First-principles data

With LDA, we obtain for NbSnS4 (No. 12) an electronic density of states near the Fermi level (within about 0.2 eV) of 0.405 states/eV per atom. Calculations on delta′-dititanium nitride with PBEsol yield a volume per atom of 12.3 Å³/atom. As measured, Ti2N (I41/amd) has a volume of 12.58 Å³/atom (diffraction). With rSCAN, we obtain for Ru2IrAg (Pmmm) an electronic density of states near the Fermi level (within about 0.4 eV) of 1.165 states/eV per atom. Calculations on the rock-salt cadmium(II) oxide (110) surface (8.3 Å thick) with revPBE (remark: doubtful: it includes the strain energy of another functional's geometry) yield a surface energy per unit area of 0.97 J/m2. Experiment gives CdO (Fm-3m) a mean surface energy of 0.5 J/m² (rough surface enthalpy from heat of dissolution of powder, heat of solution calorimetry). Calculations on AgGaSeS (No. 24) with WC (remark: doubtful: it includes the strain energy of another functional's geometry) yield a ΔH_mix relative to AgGaS2 (I-42d) and AgGaSe2 (I-42d) of 4.345 meV/atom. Calculations on the ordered Zr0.5Ti0.5Si (010) surface (No. 11) (7.4 Å thick) with PET-MAD-S 1.6 (machine-learned potential) yield a surface energy per unit area of 1.98 J/m2. With LDA, we obtain for ordered Hf0.5Zr0.5S2 (No. 10) (remark: doubtful: it includes the strain energy of another functional's geometry) a heat of formation of -1.70 eV atom⁻¹. With r2SCAN, we obtain for ordered Sn0.25Si0.25Ge0.5O2 (No. 71) a calculated bandgap of 2.88 eV.